Calculated properties

Gd3Na2InS6 (space group C2/m) by SevenNet-0 (machine-learned potential) → volume 25 Å³/atom
cubic GeS (space group P2_13) by PBEsol+SOC → volume 19 Å³/atom [lab value: GeS (Pnma): volume = 20.54 Å³/atom (diffraction)]